DFT results

r2SCAN+rVV10 gives PdCuSi$_4$ (R$\bar{3}$m, rhombohedral) a heat of formation of 0.03 eV per atom. PET-OMAD-S (machine-learned potential) predicts that ordered Hf$_{0.5}$Ti$_{0.5}$N (P$\bar{6}$m2, hexagonal) has a heat of formation of -1.86 eV per atom. vdW-DF-cx predicts that PbSnSe$_3$ (R3m, rhombohedral) (remark: doubtful: it includes the strain energy of another functional's geometry) has a heat of formation of -0.42 eV per atom. PBE gives ZrPtGe2 (Pmn21) a heat of formation of -0.57 eV per atom. WC predicts that Ta$_2$VMoO$_6$ (R3, rhombohedral) (remark: doubtful: it includes the strain energy of another functional's geometry) has a heat of formation of -2.16 eV per atom. PBEsol gives Cd$_2$Zn$_3$S$_4$Se (R3m, rhombohedral) a heat of formation of -0.70 eV per atom. PBE gives tetragonal Mn2As (P4/nmm) (remark: doubtful) a heat of formation of -0.13 eV per atom. r2SCAN+D3(BJ) predicts that a 2D sheet of ordered Mg$_{0.5}$Zn$_{0.5}$I$_2$ (P2/m, monoclinic) (number of layers: 1) has a heat of formation of -1.08 eV per atom. LDA gives monoclinic ZrO2 (P21/c) (remark: doubtful: it includes the strain energy of another functional's geometry) a heat of formation of -3.82 eV per atom. Measurements on it find a formation enthalpy of -1080 kJ/mol (monoclinic, 298 K). LDA gives Ba$_2$Sb (I4/mmm, tetragonal) (remark: doubtful: it includes the strain energy of another functional's geometry) a heat of formation of -0.95 eV per atom. r²SCAN gives rock-salt ScN (Fm$\bar{3}$m, cubic) (remark: doubtful: it includes the strain energy of another functional's geometry) a heat of formation of -2.21 eV per atom. As measured, ScN (Fm-3m) has a formation enthalpy of -284.5 kJ/mol (single crystal, 298 K). LDA gives MoSTe (R3m, rhombohedral) a heat of formation of -0.66 eV per atom. r²SCAN predicts that CsCd4P3 (R-3m) has a heat of formation of -0.30 eV per atom. PET-OMat-S (machine-learned potential) gives K2LiP (Cmcm) a heat of formation of -0.39 eV per atom. WC gives L12 AgAu3 (Pm-3m) a heat of formation of -0.05 eV per atom. PBE+D3(BJ) gives K$_2$MgH$_2$F$_2$ (I4/mmm, tetragonal) a heat of formation of -1.84 eV per atom. PET-OMat-S (machine-learned potential) gives NaTh$_3$ (Pm$\bar{3}$m, cubic) a heat of formation of 0.36 eV per atom. MS2 gives ordered Ge$_{0.5}$Si$_{0.5}$O$_2$ (Cmmm, orthorhombic) (remark: doubtful: it includes the strain energy of another functional's geometry) a heat of formation of -2.32 eV per atom. PBEsol gives PbSnTe$_2$ (R$\bar{3}$m, rhombohedral) a heat of formation of -0.33 eV per atom. PBE predicts that ZnGeO$_3$ ilmenite has a heat of formation of -1.54 eV per atom. vdW-DF predicts that NaYF$_4$ (R$\bar{3}$m, rhombohedral) has a heat of formation of -3.92 eV per atom. In the lab, NaYF4 (alloy, P-6) shows a formation enthalpy of -2311 kJ/mol (298 K, oxide melt solution calorimetry). revTPSS gives FeNi3O4 (Pm-3m) (remark: not the ground state; doubtful: it includes the strain energy of another functional's geometry) a heat of formation of -0.65 eV per atom. TPSS gives the strontium ruthenium tin oxide Sr2RuSnO6 (#87) (remark: not the ground state; doubtful: it includes the strain energy of another functional's geometry) a heat of formation of -2.05 eV per atom. PBEsol gives Ag$_2$BiNbO$_6$ (R3, rhombohedral) a heat of formation of -1.24 eV per atom. r²SCAN gives a sheet of Bi2Sb2SeSTe4 a heat of formation of -0.25 eV per atom. PET-MAD-S 1.6 (machine-learned potential) predicts that a 2D sheet of Sb$_3$AsP$_3$I$_3$ has a heat of formation of -0.04 eV per atom. PBE predicts that GaAl2Sb3 (P3m1) has a heat of formation of -0.16 eV per atom. r²SCAN gives Al$_3$As$_2$PO$_{12}$ (C2, monoclinic) (remark: doubtful: it includes the strain energy of another functional's geometry) a heat of formation of -2.44 eV per atom. LAK predicts that Pt4NiSi5 (P3m1) has a heat of formation of -0.42 eV per atom. PBE gives Pb2SSe (R-3m) a heat of formation of -0.55 eV per atom. revPBE gives Sc$_2$AlInN$_4$ (Pmm2, orthorhombic) (remark: doubtful: it includes the strain energy of another functional's geometry) a heat of formation of -0.87 eV per atom. AM05 predicts that Pb$_2$SiGeO$_8$ (Pm, monoclinic) has a heat of formation of -1.27 eV per atom.